Calculated properties

compound; space group; system; theory; computed band gap [eV]; measured
MgMn₆Sn₅Ge; #183; -; r²SCAN; 0.0; -
corundum-type gallium oxide; -; -; GLLB-SC; 4.9; band gap = 5.1 eV (α, corundum)
δ′-dititanium nitride(0 0 1) surface; -; 13.2 Å film; PBE; 0.0; -
InGa₂AlP₄; #6; -; HSE06@PBE; 2.0; -
GeBiSbTe₃Se; -; 2D sheet; PBE; 0.7; -
alpha-quartz SiO2; P3121; (0001) surface, 9.2 Å film; HSE06@PBE; 5.4; bulk SiO2 (quartz, P3121): band gap = 9.0 eV (approximate)
wurtzite CdS; P63mc; (10-10) surface, 14.3 Å film; PBE0@PBE; 3.0; bulk CdS (P63mc): band gap = 2.42 eV
PbCdSSe(112̄0) surface; #160; 10.4 Å film; PBEsol; 1.5; -